First-principles data

Task: estimate the GFN1-xTB (tight binding) result for zinc-blende GeC (F-43m).
Answer: B_0 159 GPa

Task: estimate the r2SCAN meta-GGA result for φ-AgIn2 ((001) in-plane biaxial strain of +1%).
Answer: phonon-limited in-plane resistivity ρ_ab at 300 K 13.98 uOhm cm, ρ_c (phonon-limited, 300 K) 14.72 uOhm cm, electron-phonon coupling parameter 0.854 and conduction-electron mean free path at 300 K 7.319 nm

Task: estimate the DFT (PBEsol) result for diamond cubic Sn ((001) in-plane biaxial strain of +1%).
Answer: elastic-constant Debye temperature T_D 198.8 K
In the lab, unstrained Sn (gray, Fd-3m) shows a Debye temperature of 210 K.

Q: What does RPBE give for SiSr (Cmcm, orthorhombic)?
A: The calculated band gap is 0.00 eV.

Task: estimate the r2SCAN meta-GGA result for rock-salt CaTe (Fm-3m) (at 1.5 GPa).
Answer: average electron effective mass 0.35 m_e

Task: estimate the MACE-MPA-0 (machine-learned potential) result for AlRuTi (I4mm, tetragonal).
Answer: lowest q = 0 optical phonon frequency ν_opt (minus sign if imaginary) 157.4 1/cm

Task: estimate the DFT (PBEsol) result for epsilon-NTa (P-62m, hexagonal).
Answer: ΔE_f -1.34 eV per atom
Measurements on NTa (phase not stated) find a formation enthalpy of -252.3 kJ/mol, or -1.307 eV/atom (298 K).

Q: What does PET-OMAD-S (machine-learned potential) give for hcp Hf (P63/mmc)?
A: The average volume per atom is 21.7 Å³/atom.
When it is measured, the volume is 22.35 Å³/atom (diffraction).

Task: estimate the DFT (PBEsol) result for ordered AlP0.5Sb0.5 (P3m1, trigonal).
Answer: average volume per atom 24.6 Å³/atom

Task: estimate the DFT (PBEsol) result for face-centered cubic Ti (P = 4 GPa).
Answer: electron-phonon coupling parameter 1.202 and conduction-electron mean free path at 300 K 1.673 nm
Experiment gives Ti (P63/mmc) at ambient pressure an electron–phonon coupling constant of 0.38 (by McMillan's formula, from Tc and Debye temperature, mu* = 0.13).

Task: estimate the DFT (PBE) result for AlBP2 (P-4m2) (on the lattice of GaBP2).
Answer: harmonic average of the effective mass of holes over crystal directions 0.322 m_e

Task: estimate the DFT (PBEsol) result for Ru3TaTi2 (P4/mmm, tetragonal) (remark: without LO-TO splitting).
Answer: highest optical phonon frequency at Γ 311 1/cm